Simulation summary

formula & space group & case & experiment & theory & result \\
\hline
TiTaGe2 & Pmm2 & +3.6% biaxial strain in the (001) plane, other dimensions held & - & DFT (PBEsol) & mean distance to the nearest neighbour 2.781 Å; shortest distance from Ta to its first shell of neighbours 2.790 Å; longest distance from Ta to its first shell of neighbours 3.065 Å \\
wurtzite MgTe & P63mc & +1.6% uniaxial strain along [0001] & unstrained MgTe (wurtzite, P63mc): a = 4.529 Å, density 3.86 g/cm³ (calculated (X-ray) density) & DFT (PBE) & lattice constant a 4.587 Å; lattice constant c 7.621 Å; density 3.633 g/cm³; mean distance to the nearest neighbour 2.820 Å; shortest distance from Te to its first shell of neighbours 2.820 Å; longest distance from Te to its first shell of neighbours 2.840 Å \\
TlAsF₆ & R3̄ & - & - & r2SCAN+rVV10+SOC & mean electron effective mass 0.88 m_e \\
ordered Sn₀.₅Ge₀.₅Se & - & sheet, ε_biax = +4.5% in plane & - & r2SCAN+rVV10 & energy relative to the unstrained cell 23.33 meV/atom; mean in-plane stress, positive in tension 3.275 N/m \\
TiCu & P6̄m2 & under biaxial strain of -1.6% in the (0001) plane & - & DFT (PBEsol) & strain normal to the (0001) plane 0.983 % \\
InS & Pnma & - & volume 23.28 Å³/atom (diffraction) & PET-OMAD-S (machine-learned potential) & volume 22.9 Å³/atom \\
Ba₃SrTa₂O₉ & P6₃/mmc & - & - & HSE06@PBE & computed band gap 5.69 eV \\
WCoNiSi₆ & P3m1 & at a pressure of 2.5 GPa & - & RPBE & density of states within about 0.2 eV of the Fermi level 0.274 states/eV per atom \\